palladium(II) selenite [No. 11] by HSE06+D3 => computed direct band gap 3.43 eV, computed band gap with SOC 3.03 eV, density 5.22 g/cm³, energy relative to competing phases 6 meV atom⁻¹; vs observed: PdSeO3 (P21/m): optical gap = 2.71 eV (nanostructure, 2 layers, UV-vis absorption)